In the lab, Co2FeSi (Fm-3m) shows an ordered moment of 2.6 μB (L2_1 full Heusler, for Fe, 300 K, XMCD at L2). At the HSEsol level, full-Heusler Co₂FeSi shows a mean density of states in a window of roughly ±0.4 eV centred on E_F of 0.113 states/eV per atom, a spin polarization around the Fermi energy of 99.91 % and a largest local spin magnetic moment μ_spin of 3.304 μ_B. According to HSE12, CrMnNb₂ (P4/mmm, tetragonal) has a mean density of states in a window of roughly ±0.4 eV centred on E_F of 0.510 states/eV per atom. According to DFT (r2SCAN), Sb incorporated on the Bi sublattice (3-fold site) in As₃Bi₄ (R3̄m, rhombohedral) (1 in 16) (remark: doubtful: the cells may differ in a second way, such as a distortion that only some of them made, so their differences needn't come from the stated change) has a mean density of states in a window of roughly ±0.4 eV centred on E_F of 0.399 states/eV per atom. According to DFT (r2SCAN), a neutral Si vacancy (site 2 of 3) in Zr2CoPt3Si4 (P-4m2) (40-atom cell) (remark: doubtful) has a mean density of states in a window of roughly ±0.4 eV centred on E_F of 0.357 states/eV per atom, a spin polarization around the Fermi energy of 8.01 %, a net magnetic moment of the simulation cell (spin only) of 1.418 μ_B and a largest local spin magnetic moment μ_spin of 0.824 μ_B. At the hybrid DFT (HSE06) level, Ag₆CdMg₅ (C2/m, monoclinic) (remark: doubtful) shows a mean density of states in a window of roughly ±0.4 eV centred on E_F of 0.235 states/eV per atom. At the hybrid DFT (HSE06) level, Si5C (P-3m1) shows a mean density of states in a window of roughly ±0.4 eV centred on E_F of 0.029 states/eV per atom. At the DFT (r2SCAN) level, Ge₂Sn₂Y₃ (Cmcm, orthorhombic) shows a mean density of states in a window of roughly ±0.4 eV centred on E_F of 0.341 states/eV per atom and a formation energy referenced to the Cmcm phases of Y₃Ge₄ and Y₃Sn₄ of -1.943 meV/atom. According to DFT (PBEsol), AsMn₃ (P2₁/m, monoclinic) (remark: doubtful: it relaxed to a cell whose proportions differ from the given one's by over 8%) has a mean density of states in a window of roughly ±0.4 eV centred on E_F of 0.736 states/eV per atom and a largest local spin magnetic moment μ_spin of 2.907 μ_B.